Simulation summary

| formula | symmetry | system | method | remark | result | experiment |
|---|---|---|---|---|---|---|
| GeC3 | Imm2, orthorhombic | (1 0 0) surface, 5.7 Å film | DFT-PBEsol | - | density of states within about 0.2 eV of the Fermi level 0.190 states/eV per atom | - |
| NbRuO4 | Cmmm, orthorhombic | (1 0 0) surface, 9.7 Å film | optB88-vdW | - | density of states within about 0.2 eV of the Fermi level 0.793 states/eV per atom | - |
| PtNi | R-3m, rhombohedral | (11-20) surface, 9.4 Å film | DFT (LDA) | - | density of states within about 0.2 eV of the Fermi level 1.688 states/eV per atom; spin polarisation near the Fermi level -60.54 %; largest spin moment on one atom 0.891 μB | - |
| VTiC2 | R-3m, rhombohedral | - | PW91 | - | density of states within about 0.2 eV of the Fermi level 0.433 states/eV per atom; mean Fermi velocity 3.986 10⁵ m/s | - |
| Al3Cu | C2/m, monoclinic | (0 1 0) surface, 5.6 Å film | DFT-r2SCAN | - | density of states within about 0.2 eV of the Fermi level 0.376 states/eV per atom | - |
| TaS | P-6m2, hexagonal | - | PW91 | - | density of states within about 0.2 eV of the Fermi level 0.623 states/eV per atom; mean Fermi velocity 6.297 10⁵ m/s | - |
| Al2NiPt | Pmmm, orthorhombic | (1 1 0) surface, 6.4 Å film | DFT-PBE | doubtful | density of states within about 0.2 eV of the Fermi level 0.495 states/eV per atom | - |
| Li3Al2 | R-3m | (0001) surface, 4.7 Å film | PBE+D3(BJ) | - | density of states within about 0.2 eV of the Fermi level 0.576 states/eV per atom | - |
| MnPSe3 | C2/m, monoclinic | - | DFT (LDA) | - | density of states within about 0.2 eV of the Fermi level 0.364 states/eV per atom; spin polarisation near the Fermi level 44.33 %; largest spin moment on one atom 4.423 μB | MnPSe3 (R-3): ordered moment = 4.74 μB (for Mn, 4.2 K, neutron powder diffraction) |
| GaIn2 | I4/mmm, tetragonal | (0 0 1) surface, 18.9 Å film | DFT-PBE | - | density of states within about 0.2 eV of the Fermi level 0.415 states/eV per atom | - |
| Al | Fm-3m, cubic | (0 0 1) surface, 6.0 Å film | MS2 | doubtful | density of states within about 0.2 eV of the Fermi level 0.362 states/eV per atom | - |
| SnGa | - | slab cut parallel to the (100) plane, about 11 Å thick | DFT-r2SCAN | - | density of states within about 0.2 eV of the Fermi level 0.471 states/eV per atom | - |